MnP4O11 (P21/c): theory against experiment

### Volume
| source | value | notes |
|---|---|---|
| r2SCAN+U | 13.87 Å³/atom | calculated |
| experiment | 13.73 Å³/atom | diffraction |